First-principles data

RPBE gives rock-salt indium mononitride ((001) biaxial strain, ε = +0.75%) (remark: without LO-TO splitting) a highest zone-center phonon frequency of 263 cm-1. In the lab, InN (F-43m) shows a highest zone-centre phonon of 457 cm⁻¹ (film, Raman scattering).
PW91 gives a two-dimensional (2D) nanosheet of copper aluminium ditelluride (in-plane uniaxial ε = +6%, ⊥ shortest lattice translation, other dimensions kept constant) (remark: doubtful) a uniaxial stress, positive in tension of 2.800 N/m.
DFT-HSE06 gives carborundum (P-6m2) a calculated band gap of 2.56 eV. Experimentally, SiC (4H, P63mc) has a band gap of 3.26 eV (indirect).
DFT (LDA) gives CrFeCl4 (Cm) ((001) biaxial strain, ε = -1.2%) a density of states within about 0.2 eV of the Fermi level of 0.678 states/eV per atom, a spin polarisation near the Fermi level of -15.72 %, a largest spin moment on one atom of 3.664 μB, an energy relative to the unstrained cell of 1.777 meV/atom and a mean in-plane stress, positive in tension of -1.232 GPa.
PET-MAD-S 1.6 (machine-learned potential) gives Swarts reagent (Pm-3m) a volume of 21.3 Å³/atom. Measurements on SbF3 (Ama2) find a volume of 16.76 Å³/atom (diffraction).
DFT-PBE gives RuRhAl2 (Fm-3m) a density of 7.950 g/cm³, a mean distance to the nearest neighbour of 2.596 Å, a lattice constant a of 5.995 Å and a mean distance from the Rh site to its 8 nearest neighbours of 2.596 Å.
revPBE predicts that hafnium(IV) carbide (P63mc) ((0001) biaxial strain, ε = -1%) has an energy relative to the unstrained cell of 1.505 meV/atom and a mean in-plane stress, positive in tension of -1.539 GPa.
DFT-r2SCAN gives trinickel aluminide (Fm-3m) a mean Fermi velocity of 3.060 10⁵ m/s.
DFT-PBEsol predicts that Fe3NiB4 (Pmn21) ((100) biaxial strain, ε = +1.5%) has a longest distance from B to its first shell of neighbours of 1.790 Å and a strain normal to the (100) plane of -1.459 %.
DFT-r2SCAN predicts that SrAl2TiO6 (R32) (at 6 GPa) has a volume of 9.7 Å³/atom.
DFT-PBE predicts that IrPd3GeSi3 (Pm) has a density of states within about 0.2 eV of the Fermi level of 0.233 states/eV per atom.
DFT-r2SCAN gives LiSrZrNbO6 (F-43m) (remark: doubtful) a hole mass (harmonic mean over directions) of 1.485 m_e.
DFT-PBE gives WMoZn12 (R-3m) (-3% biaxial strain in the (0001) plane) a volume of 15.6 Å³/atom.
GFN1-xTB (tight binding) gives NbMoS3Se (P3m1) (+2.4% biaxial strain in the (10-10) plane) a density of states within about 0.2 eV of the Fermi level of 0.780 states/eV per atom, an energy relative to the unstrained cell of 6.521 meV/atom and a mean in-plane stress, positive in tension of 2.344 GPa.
revTPSS gives Ca5CdO6 (Cm) a calculated smallest direct gap of 2.512 eV.
GLLB-SC gives Ge3Sc2Se3Te3 (C2/m) (uniaxially strained by +1.6% along [001]) a calculated smallest direct gap of 1.055 eV.
PET-OMAD-S (machine-learned potential) predicts that Sn2Si4C5Ge (Pm) has a bulk modulus of 146 GPa.
DFT-PBEsol predicts that CSiO4 (P21) has a mean electron effective mass of 0.59 m_e.
DFT (LDA) predicts that Li2CdSnPb2 (R3m) has a density of states within about 0.2 eV of the Fermi level of 0.335 states/eV per atom.
DFT-HSE06 gives Ga2Al2SbAs3 (Amm2) (+1.5% uniaxial strain along [010], other dimensions held) a calculated band gap of 1.08 eV.
rVV10 predicts that GeSb2Se4 (R3m) has a bulk modulus of 39 GPa.
PBE+D3(BJ) gives zirconium(IV) selenide (P-3m1) (+2% strain along the [1-100] axis, no transverse cell relaxation) an energy relative to the unstrained cell of 3.027 meV/atom and a uniaxial stress, positive in tension of 2.205 GPa.
DFT-PBE predicts that NaLiNb2Se6 (R32) has a volume of 23.7 Å³/atom.
MEAM (force field) gives PdNi (R-3m) ((0001) biaxial strain, ε = -2%) an energy relative to the unstrained cell of 12.55 meV/atom and a mean in-plane stress, positive in tension of -8.119 GPa.